## Sn2Ge3Se2S3 in Cm
DFT-PBE results
calculated band gap: 0.23 eV

## tetradymite-type Sb2SeTe2
r²SCAN+rVV10 results
calculated band gap: 0.00 eV
measured: band gap 0.34 eV (296 K, optical transmission)

## Ir1 Ni3 Pd2 Pt2 Si4 in Pm, monoclinic
optB86b-vdW results
remark: doubtful: it includes the strain energy of another functional's geometry
energy of mixing from Pt3Pd2Ni3Si4 and Ir3Pd2Ni3Si4 in the Pm structure: -11.19 meV/atom

## Ag, slab model of the (001) surface, about 10 Å thick, with Au for the outermost Ag
DFT-PBE results
work function: 5.07 eV

## (100) Mo1 Si6 W2 surface in Fmmm, orthorhombic, 4.5 Å film
WC results
density of states within about 0.2 eV of the Fermi level: 0.575 states/eV per atom

## Hf1 N2 Nb1 in P-3m1, trigonal, bismuth-for-niobium substitution, 1 in 8
DFT-PBEsol results
density of states within about 0.4 eV of the Fermi level: 0.257 states/eV per atom

## GdScO3 in Pnma, (100) surface, 5.8 Å film
DFT-PBE results
electron affinity: 2.79 eV

## Ta1 W1, slab model of the (100) surface, about 11 Å thick
DFT-PBEsol results
density of states within about 0.2 eV of the Fermi level: 1.064 states/eV per atom

## Ta2C, (10-10) film, about 8 Å thick, with W for the outermost Ta
DFT-PBE results
mean distance to the nearest neighbour: 2.133 Å
height between the outermost atoms: 6.451 Å
distance from a replaced site to the nearest atom of the rest of the film: 2.053 Å

## Pd2BiSb in P-6m2, (11-20) surface, 8.4 Å film
DFT-PBE results
work function: 4.48 eV

## (100) Ag1 Cu1 In2 S4 surface in I-4, tetragonal, 8.4 Å film
DFT (r2SCAN) results
electron affinity: 4.18 eV

## (100) Cd4 Te5 Zn1 surface in Imm2, orthorhombic, 6.9 Å film
DFT (LDA) results
calculated band gap: 1.57 eV
measured: Cd0.8Zn0.2Te (alloy, F-43m): optical gap 1.57 eV (300 K, transmission cut-on energy, optical transmission)

## Ba1 Sr1, slab model of the (010) surface, about 13 Å thick ({110} on the underlying cubic axes), with La for the outermost Ba
DFT-PBE results
density of states within about 0.2 eV of the Fermi level: 1.594 states/eV per atom

## 3R-MoS2 in R3m, rhombohedral, 2D sheet, 4 layers
PBE+D3(BJ) results
remark: doubtful
electron affinity: 4.17 eV
measured: MoS2 (P63/mmc): electron affinity 4 eV

## Ag3 Ni1 in P4/mmm, tetragonal
DFT (LDA) results
mean Fermi velocity: 5.529 10⁵ m/s

## sphalerite-type CdSe
DFT-PBE results
volume: 29.8 Å³ per atom
measured: CdSe (P63mc): volume 28.05 Å³/atom (diffraction)